CsRbPtI6 [F-43m, no. 216], under biaxial strain of -2.4% in the (111) plane by r²SCAN => calculated band gap 0.58 eV
GeSi2 [C2/c, no. 15], under biaxial strain of -1.2% in the (001) plane by GFN1-xTB (tight binding) => calculated band gap 0.19 eV
AlLuO3 [C2/m] by HSE06@PBE => calculated band gap 4.72 eV
Hf3Nb3C4 [P3m1, no. 156], pressure: 2.5 GPa by PBEsol => calculated band gap 0.00 eV
Au4InSb [F-43m, no. 216], pressure: 8 GPa by SCAN => calculated band gap 0.00 eV
InBAl2P4 [Pm, no. 6], in the InBAl2As4 lattice by PBEsol+SOC => calculated band gap 0.84 eV
SnGeSi6 [R3m], +3.6% biaxial strain in the (0001) plane, other dimensions held by B3PW91 (remark: doubtful: the step to a band edge, which was taken from another method's bands, may not hold here) => calculated band gap 0.96 eV
BaSrHf2O6 [P4/mmm] by HSE06@PBE => calculated band gap 5.40 eV
YPtIn [P-62m, no. 189] by PBEsol => calculated band gap 0.00 eV [expt.: band gap 0 eV (a metal, no gap)]
MnNiAl [P63/mmc, no. 194], +2% strain applied along the [1-100] axis by PBE => calculated band gap 0.00 eV
PZT 50/50 (Pb2ZrTiO6) [I4/m, no. 87], (001) biaxial strain, ε_∥ = +2.4%, ε_⊥ = 0 by PBE => calculated band gap 2.10 eV
silicon nitride (Si3N4) [Fd-3m, no. 227], in the Ge3N4 lattice by HSE06@PBE => calculated band gap 3.93 eV [expt.: unstrained Si3N4 (amorphous): band gap 5.0 eV (approximate value)]